First-principles data

We ran PBEsol on neutral Si on the Ge site (site 1 of 2) in GeSiC$_{2}$ [P3m1, trigonal] (biaxially strained by -1% in the (0001) plane, cell of 32 atoms) and found that its average nearest-neighbor outward relaxation at the defect site is -0.059 Å and its max. displacement of host atoms is 0.068 Å.
We ran r2SCAN on CrB4 [Pnnm] and found that its lattice constant a is 4.711 Å, its unit cell dimension b is 5.452 Å, its unit-cell parameter c is 2.848 Å, its theoretical density is 4.324 g/cm3, its average nearest-neighbor distance ⟨d$_{NN}$⟩ is 1.788 Å and its shortest interatomic distance is 1.725 Å. As measured, it has a = 4.747, b = 5.48, c = 2.868 Å (single crystal, single-crystal X-ray diffraction, on the paper's own axes) and a density of 4.25 g/cm³ (orthorhombic).
When Ca$_{2}$GaSn [Amm2, orthorhombic] is calculated with PBE, the theoretical bandgap is 0.00 eV.
We ran PBEsol on the (100) surface of HgMg2SeTe2 [Imm2] (9.0 Å film) and found that its γ$_{surf}$ is 0.29 J m⁻².
When Zn substituting for In (site 3 of 3) in In$_{3}$GaP$_{4}$ [P1, triclinic] (site fraction 1/12) is calculated with PET-OMat-S (machine-learned potential), the substitutional energy is 0.20 eV.
We ran rVV10 on a two-dimensional (2D) nanosheet of WMoO$_{6}$ [Pmc2$_{1}$, orthorhombic] (2-layer) and found that its theoretical direct band gap is 1.740 eV.
When C substituting for N in a sheet of BN (25% C) is calculated with PBEsol, the ionization energy is 5.58 eV.
When Cd$_{2}$ZnTe$_{3}$ [Cmc2$_{1}$, orthorhombic] is calculated with HSE06@PBE, the theoretical bandgap is 1.64 eV.
When a (110) film of MnCo2Si (about 8 Å thick, with Fe for the outermost Co) is calculated with PBEsol, the work function Φ is 4.83 eV.
We ran LDA on a (100) slab of insoluble anhydrite (calcium sulfate) (film 10.5 angstroms in thickness) (remark: doubtful: it includes the strain energy of another functional's geometry) and found that its γ$_{surf}$ is 0.41 J m⁻².
We ran EAM (force field) on Ti$_{2}$TaWCo$_{8}$ [P3m1, trigonal] and found that its atomic volume is 13.0 Å³ per atom.
When the (110) surface of rock-salt BaS [Fm-3m] (13.7 Å film) is calculated with HSE06, the theoretical direct band gap is 2.904 eV. Experiment gives bulk BaS (NaCl type, Fm-3m) a smallest direct gap of 3.94 eV (single crystal, 2 K, direct gap at X point).
We ran PBE+D3(BJ) on Sb$_{4}$Se$_{3}$Te$_{3}$ [Pm, monoclinic] and found that its average interlayer spacing is 9.687 Å.
When a sheet of Sn5S3Se7 [Cm] (1 layer) is calculated with HSE06@PBE, the theoretical direct band gap is 1.498 eV.
We ran PBE on the (001) surface of rock-salt HfN [Fm-3m] (11.2 Å film) and found that its electronic DOS in a window of about ±0.2 eV centered on the Fermi energy is 0.311 states/eV per atom.
When the (111) iron surface [Fm$\bar{3}$m, cubic] (film 9.8 angstroms in thickness) is calculated with PBEsol (remark: doubtful), the work function Φ is 5.32 eV. In experiments on Fe (Im-3m), the work function is 4.81 eV ((111) face).
We ran PBE on a neutral Ta vacancy in Ta3Sb [Pm-3n] (32-atom cell) and found that its electronic DOS in a window of about ±0.4 eV centered on the Fermi energy is 0.581 states/eV per atom.
When HfTiN [Cmmm, orthorhombic] is calculated with PBE, the atomic volume is 13.9 Å³ per atom.
We ran r2SCAN on the (110) CoPtAl$_{2}$ surface [P4/mmm, tetragonal] (film 6.4 angstroms in thickness) (remark: doubtful) and found that its work function Φ is 4.91 eV.
When a neutral missing P atom in BaIr$_{2}$P$_{2}$ [I4/mmm, tetragonal] (periodic cell with 25 atoms) is calculated with PBEsol, the average nearest-neighbor outward relaxation at the defect site is -0.009 Å and the max. displacement of host atoms is 0.083 Å.
We ran PBEsol on a neutral missing In atom (next to 1 P and 3 Sb) in In$_{2}$PSb [P3m1, trigonal] (36-atom supercell, referenced to the pure elements) and found that its E$_{f}$ is 1.61 eV.
When the (110) delta′-dititanium nitride surface (film 4.4 angstroms in thickness) is calculated with PBE, the work function Φ is 3.25 eV.
When the (11$\bar{2}$0) Cd$_{2}$SeTe surface [P3m1, trigonal] (film 11.3 angstroms in thickness) is calculated with LAK, the electron affinity χ is 3.98 eV.
We ran PBEsol on Sn substituting for Ge in MgCoGeO$_{4}$ [Imma, orthorhombic] (site fraction 1/4) and found that its substitutional energy is 0.48 eV.